Computed values

Hf$_2$IrNi$_3$ (#166) / PBEsol / longitudinal speed of sound in a polycrystal 4.981 km/s / transverse speed of sound in a polycrystal 2.668 km/s / elastic Debye temperature 367.5 K
LiScSSe (#156) / r²SCAN (remark: without LO-TO splitting) / highest zone-center phonon 403 cm-1
AgGaGeO4 (I-4) / LDA / calculated smallest direct gap 1.399 eV
BaYZn4 (Immm) / r²SCAN / formation energy -0.26 eV/atom
SrTl (#221) / PBEsol / elastic constant C44 26.53 GPa / Poisson's ratio (Hill average) 0.254 / longitudinal speed of sound in a polycrystal 2.678 km/s / transverse speed of sound in a polycrystal 1.538 km/s / elastic Debye temperature 159.3 K
HfAu (#129) / PBEsol / density 16.55 g/cm³ / mean distance to the nearest neighbour 2.827 Å / lattice constant a 3.466 Å / lattice constant c 6.274 Å / mean distance from the Hf site to its 14 nearest neighbours 3.125 Å [measured: a = 3.46 Å (TiCu type (B11))]
Mg$_2$Zn$_2$S$_3$Se (#156) / HSE12 / calculated band gap 3.62 eV
Al$_4$CO$_4$ (#82) / r²SCAN (remark: without LO-TO splitting) / highest zone-center phonon 845 cm-1
YAgSeS (#156) / MS-B86bl / calculated smallest direct gap 1.948 eV
Al$_5$C$_3$N (#186), +0.5% uniaxial strain parallel to [11$\bar{2}$0] / PBEsol (remark: without LO-TO splitting) / highest zone-center phonon 864 cm-1 [measured: unstrained Al5C3N (P63mc): highest zone-centre phonon 855 cm⁻¹ (powder, Raman backscattering)]
Mg$_6$Ir$_2$Rh (#164) / r²SCAN / resistivity at 300 K 9.6 μΩ cm
Cr$_2$MoSi (#40) / HSE06 / volume 12.2 Å³/atom
Sr$_2$Li$_2$CoO$_2$S$_2$ (#139) / r²SCAN+SOC / magnetic moment 0.25 μB/atom
VGaFe$_2$ (#123) / PBEsol / lowest optical phonon at the zone centre (negative if imaginary) 147.7 cm⁻¹
RuSi (#129) / PBEsol / bulk modulus 226 GPa
Y$_2$AsSe (#59) / PBEsol / bulk modulus 84 GPa